Simulation summary

When the (11$\bar{2}$0) surface of CdInO$_{4}$Sc (No. 160) (slab thickness = 3.5 Å) is calculated with GGA-PBE, the calculated energy band gap is 1.84 eV.
When the (110) surface of Bi$_{2}$Ni$_{3}$Sn$_{2}$ (No. 12) (slab thickness = 11.6 Å) is calculated with DFT-LDA, the calculated energy band gap is 0.00 eV.
We ran GGA-PBEsol on a (001) film of Ca$_{2}$CuO$_{3}$ (thickness: approx. 12 Å) and found that its calculated energy band gap is 0.00 eV.
We ran HSE06@PBE on MgCdSeS (Cm) and found that its calculated energy band gap is 2.51 eV.
When LiNbO3 (R3c) is measured, the optical gap is 3.83 eV (optical absorption). When ilmenite-type LiNbO$_{3}$ is calculated with HSE06@PBE, the calculated energy band gap is 5.90 eV.
When a sheet of S$_{4}$Se$_{2}$Sn$_{3}$ (No. 8) (2-layer) is calculated with DFT-LDA, the calculated energy band gap is 0.81 eV.
When the (010) surface of ZnWO4 (P2/c) (5.8 Å film) is calculated with vdW-DF-cx, the calculated energy band gap is 3.44 eV.
We ran GGA-PBE on the (110) surface of CuNiTiZn (No. 99) (slab thickness = 6.5 Å) and found that its calculated energy band gap is 0.00 eV.
When the (010) surface of SbSn$_{5}$ (No. 8) (slab thickness = 9.1 Å) is calculated with rev-vdW-DF2, the calculated energy band gap is 0.00 eV.
We ran r²SCAN+D3(BJ) on a sheet of BiSbSeTe$_{2}$ (No. 11) (thickness 1 layer) and found that its calculated energy band gap is 0.96 eV.
When the (100) surface of In3Ga2As5 (Imm2) (8.4 Å film) is calculated with GGA-PBEsol, the calculated energy band gap is 1.00 eV.
In the lab, bulk CaSe (NaCl type, Fm-3m) shows a band gap of 3.85 eV (single crystal, 2 K, indirect, X conduction band to Γ valence band). When the (001) surface of B1 CaSe (slab thickness = 5.9 Å) is calculated with PBE+D3, the calculated energy band gap is 2.60 eV.